With HSEsol, we obtain for C10H22MnN4O16P4 (P-1) (under an applied pressure of 5 GPa) a magnetization M of 0.09 Bohr magnetons per atom.
With PET-OMat-S+D3(BJ) (machine-learned potential), we obtain for benchrotrene (P2_1/m) a mean atomic volume of 11.1 Å^3/atom. Experimentally, it has a volume of 11.10 Å³/atom (100 K, diffraction).
With PET-OMat-S (machine-learned potential), we obtain for Mn2RuAuSb2 (P-4m2) (+1% uniaxial deformation along [110]) a mean atomic volume of 20.3 Å^3/atom.
Calculations on ZnB2SiO6 (R-3) with CHGNet 0.3.0 (machine-learned potential) yield an arithmetic mean of the Voigt and Reuss shear moduli of 84.99 GPa, an E_Hill of 222.1 GPa, a single-crystal elastic constant C11 of 445.0 GPa, a single-crystal elastic constant C12 of 168.5 GPa, a single-crystal elastic constant C13 of 98.71 GPa and a single-crystal elastic constant C33 of 226.2 GPa.